DFT results

MGGAC predicts that Pb substituting for Sc in Y2ScAlO6 in R-3 (1 in 4) has a net magnetic moment of the simulation cell (spin only) of 0.996 μB and a largest local spin magnetic moment μ_spin of 0.324 μB. HISS gives an IrCo(112̄0) slab in P6̄m2, #187 (6.6 Å film) a calculated bandgap energy of 0.00 eV. HISS predicts that a neutral Ta-on-Mo antisite (Ta(Mo)) in Ta₂MoN₃ in P6̄2m, #189 (36-atom cell) (remark: doubtful: the cells may differ in a second way, such as a distortion that only some of them made, so their differences needn't come from the stated change) has a DOS within ~0.4 eV of E_F of 0.188 states/eV per atom. LDA predicts that a (11-20) film of Mn2FeCo (about 7 Å thick, with Cr for the outermost Mn) (remark: doubtful) has a magnetic moment of 0.78 Bohr magnetons per atom. TASK predicts that a Li₂SrSnSe₄(100) slab in I4̄2m, #121 (7.0 Å film) has an electron affinity of 3.57 eV. GW (G₀W₀@r2SCAN) predicts that In-site Sc (Sc(In)) (site 2 of 3) in ordered In₀.₅Ga₀.₅N in Pm, #6 (1 in 6) has a calculated largest eigenvalue gap in the neighborhood of the Fermi level of 1.383 eV and a calculated HOMO-LUMO energy gap ΔE_HL of 1.383 eV. As measured, In0.5Ga0.5N (alloy, wurtzite, P63mc) has a band gap of 1.75 eV (film, 295 K, optical absorption). r2SCAN gives S-site Se (Se(S)) (3-fold site) in Chevrel-phase Mo₆TlS₈ (1 in 16) a DOS within ~0.4 eV of E_F of 0.570 states/eV per atom. HSE06 predicts that neutral H in an interstitial position (Hᵢ) in Ga₅AlSb₆ in Pmm2, #25 (24-atom cell) (remark: doubtful) has a calculated largest eigenvalue gap in the neighborhood of the Fermi level of 0.573 eV. PBEsol predicts that zinc hexafluorotitanate in R3̄, #148 has a cell length a of 5.321 Å, a lattice parameter c of 13.45 Å, a crystallographic density D_x of 3.433 g/cc, a nearest-neighbor distance averaged over all atoms of 1.888 Å and a shortest interatomic distance of 1.869 Å. HSE06+D3(BJ) gives Pb substituting for Sb in SbAsTe3 in C2/m (1 in 6) (remark: doubtful: it includes the strain energy of another functional's geometry) an energy of substitution of -0.11 eV. HSEsol gives a Ca₆ZnAl(100) slab in I4/mmm, #139 (5.3 Å film) a workfunction of 3.00 eV. HSE06 gives β-TaNO in P2₁/c, #14 a calculated largest eigenvalue gap in the neighborhood of the Fermi level of 3.103 eV and a calculated HOMO-LUMO energy gap ΔE_HL of 3.103 eV. In the lab, it shows a band gap of 2.4 eV (powder, diffuse reflectance).